Ge2Bi2Te5 (R3m) (+0.75% biaxial strain in the (0001) plane) was studied in PBE0 (remark: doubtful: the step to a band edge, which was taken from another method's bands, may not hold here), where its theoretical band-gap energy equals 0.82 eV.

PbGe2Te3 (Immm) was studied in vdW-DF-cx, where its electron effective mass equals 0.10 m₀.

Within HSE06@PBE, Al4P3As (Amm2) (on the lattice of Ga4P3As) is found to have a theoretical minimum direct energy gap of 2.105 eV.

rhombohedral Pb3 Ru4 Si1 (R3) was studied in PBE, where its mass density equals 12.11 g/cm3, its avg. NN distance r<sub>NN</sub> equals 2.529 Å, its a equals 7.573 Å, its lattice parameter c equals 8.727 Å and its average nearest-neighbor distance at the 13-coordinate Pb site equals 3.045 Å.

tetragonal Ba2 O6 Sn1 Ti1 (P4mm) (initial structure: P4mm) was studied in PBEsol, where its E<sub>f</sub> equals -2.75 eV/atom.

In experiments on unstrained Ga (Cmce), the highest zone-centre phonon is 246 cm⁻¹ (Raman scattering). Ga (Cmce) (-1.2% biaxial strain in the (001) plane) was studied in PBEsol (remark: without LO-TO splitting), where its highest optical phonon frequency at Γ equals 245 cm^-1.

Within PBE, monoclinic Ge1 Hf1 O4 (P2<sub>1</sub>/c) is found to have an average nearest-neighbor distance at the 6-coordinate Hf site of 2.083 Å.

Within rev-vdW-DF2, orthorhombic Pb4 S2 Se1 Te1 (Pmm2) is found to have a theoretical band-gap energy of 0.21 eV.

Within Stillinger-Weber (force field), trigonal Cd3 Hg1 Se4 (P3m1) is found to have a mean atomic volume of 27.8 Å^3/atom.

Within SCAN, hexagonal Bi1 Cu4 In1 (P-6m2) (remark: doubtful: it includes the strain energy of another functional's geometry) is found to have an E<sub>f</sub> of 0.28 eV/atom.

orthorhombic S1 Se1 Te2 Zn4 (Amm2) (pressurized to 6 GPa) was studied in PBE+D4+SOC, where its theoretical minimum direct energy gap equals 0.852 eV.

trigonal Cd1 Hg1 S3 Zn1 (P3m1) (biaxially strained by -2% in the (0001) plane) was studied in Stillinger-Weber (force field), where its lowest zone-center optical phonon frequency (negative if imaginary) equals 54.41 cm^-1.

monoclinic S2 Se1 Sn4 Te1 (Pm) was studied in rVV10 (remark: doubtful: the k-points may have missed a band edge, or a crossing of bands), where its electron effective mass equals 0.34 m₀.

hexagonal Pt<sub>2</sub>Si (diplatinum silicide) (P6<sub>3</sub>/mmc) (pressurized to 6 GPa) was studied in LDA, where its mean density of states in a window of roughly ±0.2 eV centred on E<sub>F</sub> equals 0.398 states/eV per atom.

tetragonal Cu1 Li1 Ni1 Ti1 (P4mm) was studied in AM05 (remark: doubtful: it includes the strain energy of another functional's geometry), where its E<sub>f</sub> equals -0.06 eV/atom.

LiIr2Tl (P63/mmc) was studied in SevenNet-l3i5 (machine-learned potential), where its elastic constant C<sub>11</sub> equals 133.1 GPa, its elastic constant C<sub>12</sub> equals 120.5 GPa, its elastic constant C<sub>13</sub> equals 113.1 GPa, its elastic constant C<sub>33</sub> equals 434.6 GPa and its elastic constant C<sub>44</sub> equals -3.35 GPa.